Calculated properties

At the PET-OMat-S (machine-learned potential) level, AgS3Ta (space group Cmcm) shows a volume per atom of 18.9 Å³ per atom. Measurements on it find a volume of 18.39 Å³/atom (diffraction).
At the PBE+D3(BJ) level, ordered W0.75Mo0.25Se1.5Te0.5 (space group Pm) shows a volume per atom of 21.0 Å³ per atom.
According to optB88-vdW, PtW (space group P4/mmm) has a volume per atom of 15.6 Å³ per atom.
At the MACE-MPA-0 (machine-learned potential) level, diamond (carbon) shows a volume per atom of 5.7 Å³ per atom. As measured, it has a volume of 5.67 Å³/atom (313 K, diffraction).
According to PET-OMat-S+D3(BJ) (machine-learned potential), ordered InSe0.5S0.5 (space group Pmn2_1) (remark: doubtful: it relaxed to a cell whose proportions differ from the given one's by over 8%) has a volume per atom of 24.5 Å³ per atom.
According to PET-OMat-S (machine-learned potential), Al3In3Ga2P2As6 (space group Pm) has a volume per atom of 25.0 Å³ per atom.
According to GFN1-xTB (tight binding), ordered Al0.25Ga0.75As0.5P0.5 (space group Cmm2) has a volume per atom of 22.7 Å³ per atom.
According to DFT-r2SCAN, dhcp aluminum has a volume per atom of 16.0 Å³ per atom. In the lab, Al (Fm-3m) shows a volume of 16.60 Å³/atom (diffraction).